| compound | symmetry | system | functional | remark | result | experiment |
|---|---|---|---|---|---|---|
| BaTaAsO2 | P4/mmm | - | DFT (r2SCAN) | - | density 7.853 g/cm³; mean distance to the nearest neighbour 2.365 Å; lattice constant a 4.204 Å; lattice constant c 5.086 Å; mean distance from the As site to its 2 nearest neighbours 2.543 Å | - |
| InBSH₄ | No. 216 | lattice fixed to that of InBSF₄ | DFT-PBE | - | calculated band gap 0.00 eV | - |
| wurtzite ZnTe | P63mc | - | DFT-PBE | - | volume 30.7 Å³ per atom | volume = 27.59 Å³/atom (diffraction) |
| rhombohedral GeTe | - | (0001) biaxial strain, ε = -0.75% | DFT-PBEsol | - | electron effective mass 0.10 electron masses | - |
| YCo₅ intermetallic | No. 191 | (0001) biaxial strain, ε = -0.5% | DFT-PBEsol | - | volume 13.0 Å³ per atom | unstrained YCo5 (P6/mmm): volume = 14.02 Å³/atom (diffraction) |
| AlZrCN | No. 123 | (001) biaxial strain, ε = -0.75% | DFT-PBEsol | - | lattice constant a 3.101 Å; lattice constant c 4.552 Å; density 5.473 g/cm³; mean distance to the nearest neighbour 2.192 Å; shortest distance from Al to its first shell of neighbours 2.192 Å; longest distance from Al to its first shell of neighbours 2.276 Å | - |
| SnGeSi4N8 | Pm | - | GFN1-xTB (tight binding) | - | lowest optical phonon at the zone centre (negative if imaginary) 90.62 cm⁻¹ | - |
| Re₂AgGa intermetallic | No. 123 | at a pressure of 8 GPa | DFT (r2SCAN) | doubtful | lattice constant c 6.624 Å | - |
| Ga₃B₂P₃Sb₂ | No. 160 | - | PET-OMAD-S (machine-learned potential) | - | formation energy 0.02 eV per atom | - |
| CrOBr | - | sheet | WC | - | magnetic moment 1.00 μB per atom | - |
| rhombohedral LaAlO3 | R-3c | +0.8% biaxial strain in the (0001) plane | DFT-PBE | - | volume 11.3 Å³ per atom | unstrained LaAlO3 (R-3c): volume = 10.85 Å³/atom (diffraction) |
| B2 MgAg | Pm-3m | - | DFT-PBEsol | - | bulk modulus 74 GPa | bulk modulus = 66 GPa |
| ZnO | P42/mnm | at 1.5 GPa | SevenNet-l3i5 (machine-learned potential) | - | volume 12.8 Å³ per atom | ZnO (P63mc) at ambient pressure: volume = 11.90 Å³/atom (293 K, diffraction) |
| greenockite (CdS) | - | (101̄0) biaxial strain, ε = +1% | SevenNet-l3i5+D3(BJ) (machine-learned potential) | - | volume 25.5 Å³ per atom | unstrained CdS (P63mc): volume = 25.12 Å³/atom (diffraction) |
| CoAl₂ intermetallic | No. 164 | at a pressure of 8 GPa | DFT-PBEsol | - | change in volume -5.512 % | - |
| AlB₃N₄ | No. 160 | at a pressure of 1.5 GPa | MACE-MPA-0 (machine-learned potential) | - | volume 7.1 Å³ per atom | - |
| CsMg2V3O10 | P4/mmm | - | DFT (r2SCAN) | - | magnetic moment 0.00 μB per atom | - |
| MnAl2O4 spinel | Fd-3m | -1.6% biaxial strain in the (001) plane | SevenNet-0 (machine-learned potential) | - | volume 10.1 Å³ per atom | - |
| 21R-SiC | - | (101̄0) biaxial strain, ε = -0.8% | PET-OMat-S (machine-learned potential) | - | energy relative to the unstrained cell 2.287 meV/atom; mean in-plane stress, positive in tension -4.406 GPa | - |
| MoAl₁₂ intermetallic | No. 204 | ε_[111] = -3%, uniaxial | DFT-PBEsol | - | density of states within about 0.4 eV of the Fermi level 0.315 states/eV per atom; energy relative to the unstrained cell 5.957 meV/atom; uniaxial stress, positive in tension -3.789 GPa | - |
| ordered Hf₀.₂₅Zr₀.₇₅N | No. 65 | - | SevenNet-0 (machine-learned potential) | - | bulk modulus 267 GPa | - |
| CdVO₃ (cadmium vanadium oxide) | No. 65 | - | LDA+U | - | largest spin moment on one atom 0.804 μB; energy relative to the Cmcm structure 299.1 meV/atom | - |
| TaS2 | - | sheet, on the lattice of TaSe2 | DFT-PBE | - | density of states within about 0.2 eV of the Fermi level 0.857 states/eV per atom | - |
| ferroelectric LiNbO3 | R3c | -0.5% uniaxial strain along [1-100] | DFT-PBE | - | lattice constant a 5.168 Å; lattice constant c 14.02 Å; density 4.529 g/cm³; mean distance to the nearest neighbour 1.921 Å; shortest distance from O to its first shell of neighbours 1.882 Å; longest distance from O to its first shell of neighbours 2.274 Å | unstrained LiNbO3 (trigonal, R3c): a = 5.148, c = 13.863 Å (298 K), density = 4.64 g/cm³ (X-ray density) |